HSE predicts that Sr₁₂Ca₄BiAs₃Te₁₀ (Pm) has a calculated band-gap energy of 0.71 eV. HSE gives Rb4TiO4 (C2/c) a calculated band-gap energy of 4.21 eV. HSE predicts that calcium thorium phosphate (P2₁) has a calculated band-gap energy of 6.47 eV. r²SCAN gives Sr3Si2C12 (P-6m2) a calculated band-gap energy of 0.00 eV. HSE gives GaC5NH5I3 (P-1) a calculated band-gap energy of 3.87 eV. HSE gives double perovskite Eu₂HoTaO₆ (remark: 4f levels left out) a calculated band-gap energy of 2.06 eV. HSE gives Cr₄Nb₉S₁₆ (C2) a calculated band-gap energy of 0.28 eV. HSE gives Na₂Pd₅SiI₂Br₂ (I4/mmm) a calculated band-gap energy of 0.00 eV. r²SCAN predicts that Lu₆Rh₈O₂₁ (C2/c) has a calculated band-gap energy of 0.00 eV. HSE predicts that KCuTiS₃ (Cmcm) has a calculated band-gap energy of 0.59 eV. r²SCAN gives Sm₂YAu₃Sb₄ (Cc) (remark: 4f levels left out) a calculated band-gap energy of 0.74 eV. HSE gives Al₂PI₃ (I4̄2d) a calculated band-gap energy of 2.85 eV. r²SCAN0 predicts that LiSr₁₅(O₂)₁₆ (P1) has a calculated band-gap energy of 2.86 eV. HSE predicts that Cu12CdZn5Ge5PoSe24 (C2) has a calculated band-gap energy of 0.97 eV. HSE predicts that diopside (calcium magnesium metasilicate) (C2/c) has a calculated band-gap energy of 7.01 eV. HSE predicts that Ga₁₂SbP₁₁ (Cm) has a calculated band-gap energy of 1.30 eV. DD-r²SCANH with spin-orbit coupling predicts that NaAgAl₂(CO₃)₂(OH)₄ (C2/m) has a calculated band-gap energy of 7.44 eV. r²SCAN predicts that jeppeite (K2Ti6O13) (C2/m) has a calculated band-gap energy of 3.29 eV. In experiments on it, the band gap is 3.5 eV (powder). HSE predicts that ZnSb2F8 (C2/m) has a calculated band-gap energy of 5.68 eV. HSE predicts that Cs4Zn3F10 (Cmce) has a calculated band-gap energy of 7.16 eV. HSE gives Rb2Zn3O4 (C2/c) a calculated band-gap energy of 3.14 eV. HSE gives Ba4W3S7 (Fm-3m) a calculated band-gap energy of 1.47 eV. HSE gives ordered Ga₀.₂₅Al₀.₇₅N (I4̄2m) a calculated band-gap energy of 4.60 eV. When Ga0.25Al0.75N (alloy, wurtzite, P63mc) is measured, the band gap is 5.25 eV (film, 300 K, deep-UV photoluminescence). r²SCAN gives SrSc₄InON₂ (Cmcm) a calculated band-gap energy of 0.00 eV. GGA-PBEsol predicts that La₄Au₉Ga₂₄ (C2/m) has a calculated band-gap energy of 0.00 eV. HSE predicts that Li₂HoYTe₄ (P3̄m1) (remark: 4f levels left out) has a calculated band-gap energy of 1.53 eV. r²SCAN predicts that Mg2HfZrO6 (R3) has a calculated band-gap energy of 5.52 eV. HSE gives ordered Mg₀.₂₅Zn₀.₇₅Se (P4̄3m) a calculated band-gap energy of 2.69 eV. r²SCANh gives Ag₁₆PbCd₈Ge₇S₃₂ (P1) a calculated band-gap energy of 1.59 eV. r²SCAN gives RbGaH₃ (P6̄2m) a calculated band-gap energy of 3.31 eV. HSE gives CoSc3O6 (R-3) a calculated band-gap energy of 4.54 eV. r²SCAN+U+rVV10 gives CrSiF₆ (P1̄) a calculated band-gap energy of 2.03 eV.